At the DFT-PBEsol level, Cs$_2$TiF$_4$Cl$_2$ (space group C2/m) (ε$_{biax}$ = +0.8% in the (001) plane) shows an average volume per atom of 26.6 Å³/atom.
At the DFT-r2SCAN level, SrCa$_2$Ga (space group P4mm) shows a formation energy per atom of -0.23 eV/atom.
At the HSEsol level, Rb$_2$BeO$_2$ (space group I4/mmm) shows an effective mass of electrons of 0.44 m0.
At the DFT-HSE06 level, Al2GaSbAs2 (space group P1) shows a calculated band gap of 1.52 eV.
At the TM level, Zr$_6$CSb (space group R$\bar{3}$) shows a calculated band gap of 0.00 eV.
At the r2SCAN+rVV10 level, C15 Laves phase BaPd2 (space group Fd-3m) shows a formation energy per atom of -0.66 eV/atom.
According to MACE-MPA-0 (machine-learned potential), Y$_2$RuNiZn (space group Imm2) (biaxially strained by +2% in the (001) plane, cell otherwise fixed) has a min. optical phonon freq. at Γ (imag. as negative) of 86.78 cm-1.
At the PET-OMat-S (machine-learned potential) level, CaAu$_2$Al (space group P6$_3$/mmc) shows a B$_0$ of 54 GPa.
According to DFT-PBEsol, AlGa2P2Sb (space group Cm) has an effective mass of electrons of 0.24 m0.
According to TASK, Sr$_4$AsSe$_2$I (space group P2/m) has a calculated band gap of 1.79 eV.
In experiments on unstrained Cu2SnS3 (Cc), the volume is 20.11 Å³/atom (diffraction). According to DFT-r2SCAN, Cu$_2$SnS$_3$ (dicopper tin trisulfide) (space group Imm2) (ε$_{biax}$ = -1% in the (001) plane) has an average volume per atom of 19.8 Å³/atom.
According to DFT-PBEsol, PtPbBiO$_6$ (space group P312) (ε$_{biax}$ = +1.2% in the (0001) plane) (remark: without LO-TO splitting) has a highest phonon wavenumber at q = 0 (without LO–TO splitting) of 551 cm-1.